{"formula": "W2MoS6", "case": "sheet", "xc": "GLLB-SC", "effective mass of electrons [mₑ]": 0.39}
{"formula": "Mg3Zn2O5", "sg": "R-3m", "xc": "DFT (PBE)", "effective mass of electrons [mₑ]": 0.31}
{"formula": "Ga2In3AlN6", "sg": "Amm2", "xc": "DFT (PBEsol)", "effective mass of electrons [mₑ]": 0.26}
{"formula": "ZrSiC₂", "sg": "P3m1, no. 156", "xc": "DFT (PBE)", "remark": "doubtful", "effective mass of electrons [mₑ]": 0.76}
{"formula": "8H-carborundum", "sg": "P6₃mc, no. 186", "case": "-1.5% biaxial strain in the (10-10) plane", "xc": "DFT (PBEsol)", "effective mass of electrons [mₑ]": 0.37, "experiment": "unstrained SiC (phase not stated): electron mass = 0.6 m_e"}
{"formula": "PbSrHfSnO6", "sg": "Pmmm", "case": "on the lattice of BaSrHfSnO6", "xc": "DFT (PBE)", "effective mass of electrons [mₑ]": 0.48}
{"formula": "tetrabromostannane", "sg": "P2₁/c, no. 14", "case": "+2.25% shear strain between [010] and [001]", "xc": "DFT-LDA", "effective mass of electrons [mₑ]": 0.52}
{"formula": "ferroelectric orthorhombic zirconium(IV) oxide", "case": "+2% biaxial strain in the (100) plane, other dimensions held", "xc": "DFT-LDA", "remark": "doubtful", "effective mass of electrons [mₑ]": 1.64}
{"formula": "Sr3ReH7", "sg": "P63/mmc", "case": "+3% uniaxial strain along [0001]", "xc": "AM05", "effective mass of electrons [mₑ]": 0.97}
{"formula": "zinc germanium dinitride", "sg": "R3̄m, no. 166", "xc": "WC", "effective mass of electrons [mₑ]": 0.46}
{"formula": "HfZrSi₂O₈", "sg": "Amm2, no. 38", "case": "at 6 GPa", "xc": "PBE+D3(BJ)", "effective mass of electrons [mₑ]": 0.37}
{"formula": "copper aluminium ditelluride", "case": "two-dimensional structure, +6% uniaxial strain in its plane, at right angles to a shortest lattice vector, other dimensions held", "xc": "GLLB-SC", "effective mass of electrons [mₑ]": 0.21}
{"formula": "cubic perovskite calcium hafnium oxide", "sg": "Pm3̄m, no. 221", "case": "at 12 GPa", "xc": "DFT-LDA", "effective mass of electrons [mₑ]": 0.45}
{"formula": "In3AlP2As2", "sg": "Cm", "case": "+1% biaxial strain in the (001) plane", "xc": "vdW-DF-C09", "effective mass of electrons [mₑ]": 0.05}
{"formula": "BaSrZr₂O₆", "sg": "Fm3̄m, no. 225", "xc": "DFT (r2SCAN)", "effective mass of electrons [mₑ]": 0.51}
{"formula": "NaI", "sg": "Fm-3m", "case": "+1% biaxial strain in the (111) plane", "xc": "AM05", "effective mass of electrons [mₑ]": 0.28}
{"formula": "strontium titanium trioxide", "sg": "P4mm, no. 99", "xc": "DFT (PBEsol)", "effective mass of electrons [mₑ]": 0.55, "experiment": "SrTiO3 (Pm-3m): electron mass = 1.8 mₑ (roughly, a density-of-states mass, at light doping, below 9 K, from the electronic specific heat, on Nb-doped single crystals)"}
{"formula": "Mg₂SnTiO₆", "sg": "P4/mmm, no. 123", "xc": "revTPSS", "effective mass of electrons [mₑ]": 0.28}
{"formula": "VReS₄", "case": "two-dimensional structure, +2% biaxial strain in its plane", "xc": "DFT (PBEsol)", "effective mass of electrons [mₑ]": 0.51}
{"formula": "La₂YSc₃O₉", "sg": "P3m1, no. 156", "xc": "DFT (PBEsol)", "effective mass of electrons [mₑ]": 1.79}
{"formula": "GeSiN2O", "sg": "Cc", "xc": "DFT (PBEsol)", "effective mass of electrons [mₑ]": 0.43}
{"formula": "β-lutetium disilicate", "xc": "DFT (PBE)", "effective mass of electrons [mₑ]": 0.46}
{"formula": "SnWO₅", "sg": "I4mm, no. 107", "case": "at 3 GPa", "xc": "DFT-LDA", "effective mass of electrons [mₑ]": 1.24}
{"formula": "GaN", "case": "sheet", "xc": "DFT (PBEsol)", "effective mass of electrons [mₑ]": 0.23}
{"formula": "Rb₁₂IClBr₁₀", "sg": "C2/m, no. 12", "case": "at 4.5 GPa", "xc": "DFT (PBEsol)", "effective mass of electrons [mₑ]": 0.28}
{"formula": "Al₂BP₃", "sg": "P3m1, no. 156", "xc": "rev-vdW-DF2", "effective mass of electrons [mₑ]": 0.35}
{"formula": "Sb₄Se₃Te₃", "case": "two-dimensional structure, +4.5% biaxial strain in its plane", "xc": "PBE+D3(BJ)", "effective mass of electrons [mₑ]": 0.10}
{"formula": "K₂NaCl₃", "sg": "I4/mmm, no. 139", "case": "-3% biaxial strain in the (001) plane, other dimensions held", "xc": "vdW-DF-cx", "effective mass of electrons [mₑ]": 0.44}
{"formula": "AlB₃N₄", "sg": "Pm, no. 6", "case": "+1.8% shear strain between [100] and [010]", "xc": "GFN1-xTB (tight binding)", "effective mass of electrons [mₑ]": 0.59}
{"formula": "KLiH₂S₂", "sg": "P4̄m2, no. 115", "case": "at 4 GPa", "xc": "PBE+D3(BJ)", "effective mass of electrons [mₑ]": 0.47}
{"formula": "hafnium(IV) silicate", "sg": "C2, no. 5", "case": "at 4 GPa", "xc": "DFT (PBEsol)", "remark": "doubtful", "effective mass of electrons [mₑ]": 1.03}
{"formula": "Cs₄HfTiCl₁₂", "sg": "R3̄m, no. 166", "xc": "DFT (PBEsol)", "remark": "doubtful", "effective mass of electrons [mₑ]": 4.20}